YSi2 (space group P6/mmm), -2% uniaxial strain along [0001] by mBEEF -> average volume per atom 18.7 Å³ per atom; vs experimental value: unstrained YSi2 (P6/mmm): volume = 17.53 Å³/atom (diffraction)
orthorhombic YNi$_2$B$_2$ (space group Fddd, No. 70), uniaxial [001] strain of +2% by r²SCAN -> average volume per atom 12.3 Å³ per atom
orthorhombic In$_3$SiSn$_4$ (space group Cmmm, No. 65) by r²SCAN -> average volume per atom 25.7 Å³ per atom
Mn5Ni6Si (space group Immm) by r²SCAN -> average volume per atom 12.1 Å³ per atom
monoclinic BaMgAg$_2$Au$_3$ (space group C2, No. 5) by r²SCAN -> average volume per atom 21.4 Å³ per atom
tetragonal Cs$_2$ZnCdAs$_2$ (space group P$\bar{4}$m2, No. 115) by r²SCAN -> average volume per atom 30.5 Å³ per atom
trigonal Hf$_2$Ni$_3$CuAl$_2$ (space group P3m1, No. 156), at 3 gigapascals by r²SCAN -> average volume per atom 14.1 Å³ per atom
trigonal Ta$_3$MoN$_2$ (space group P$\bar{3}$m1, No. 164), ordered P$\bar{3}$m1 structure with 25% unlike-atom pairs by PET-OMAD-S (machine-learned potential) -> average volume per atom 12.8 Å³ per atom
monoclinic RbTiSe$_2$ (space group C2/c, No. 15) by PET-OMat-S (machine-learned potential) -> average volume per atom 34.5 Å³ per atom
tetragonal LaLuP$_2$ (space group P4/mmm, No. 123), ordered P2/m structure with 67% unlike-atom pairs by r²SCAN -> average volume per atom 24.7 Å³ per atom
orthorhombic Cs$_2$CdPb (space group Cmcm, No. 63) by r²SCAN -> average volume per atom 48.0 Å³ per atom
Zr3Pd4Sb4 (space group I-42m) by r²SCAN -> average volume per atom 22.9 Å³ per atom
monoclinic MoWCoNi$_2$Si$_4$ (space group C2, No. 5), at 12 gigapascals by GGA-PBEsol -> average volume per atom 13.0 Å³ per atom
trigonal TiCuAgF$_8$ (space group P3m1, No. 156), at 16 gigapascals by GGA-PBEsol (remark: doubtful) -> average volume per atom 11.2 Å³ per atom
CsAgCdTe2 (space group I-4m2) by SevenNet-0 (machine-learned potential) -> average volume per atom 35.9 Å³ per atom
triclinic C$_{10}$H$_{10}$Br$_2$N$_2$ (space group P$\bar{1}$, No. 2) by HSE06+D3(BJ) -> average volume per atom 11.6 Å³ per atom
Ge6SSe3Te2 (space group P3m1), +1% biaxial strain in the (0001) plane by GGA-PBEsol -> average volume per atom 22.9 Å³ per atom
chalcopyrite CdGeAs2 (space group I-42d), -2.4% biaxial strain in the (100) plane by GGA-PBEsol -> average volume per atom 24.5 Å³ per atom
orthorhombic C$_5$H$_3$Br$_2$N (space group Fmm2, No. 42) by optB88-vdW -> average volume per atom 14.2 Å³ per atom
cubic Ti (space group Fd$\bar{3}$m, No. 227) by AM05 -> average volume per atom 17.5 Å³ per atom; vs experimental value: Ti (P63/mmc): volume = 17.66 Å³/atom (diffraction)
rhombohedral FeBr$_3$ (space group R$\bar{3}$, No. 148) by rVV10 (remark: not the ground state) -> average volume per atom 27.5 Å³ per atom
rhombohedral Bi$_4$Se$_3$Te$_3$ (space group R3m, No. 160), uniaxial [11$\bar{2}$0] strain of +2.4% by rev-vdW-DF2 -> average volume per atom 32.0 Å³ per atom
GaAlSTeSe (space group P1), P1 order with 36% unlike pairs by PET-OMAD-S (machine-learned potential) -> average volume per atom 25.7 Å³ per atom
rhombohedral As$_2$S$_2$Se (space group R3m, No. 160) by HSE06+D3 -> average volume per atom 21.0 Å³ per atom